{"compound": "MgAc2O4", "space_group": "I4/mmm", "method": "HSE06", "calculated minimum direct band gap [eV]": 4.089}
{"compound": "F (fluorine)", "space_group": "R3̄m, No. 166", "system": "at 6 GPa", "method": "LDA", "calculated minimum direct band gap [eV]": 2.050}
{"compound": "GaS (gallium(II) sulfide)", "space_group": "R3̄m, No. 166", "method": "B3PW91", "calculated minimum direct band gap [eV]": 2.969, "experimental value": "GaS (3-layer polytype, R-3m): band gap 2.55 eV (film, room-temperature photoluminescence)"}
{"compound": "Sr₄SbAsBr₂", "space_group": "I4̄m2, No. 119", "method": "HSE06", "calculated minimum direct band gap [eV]": 1.818}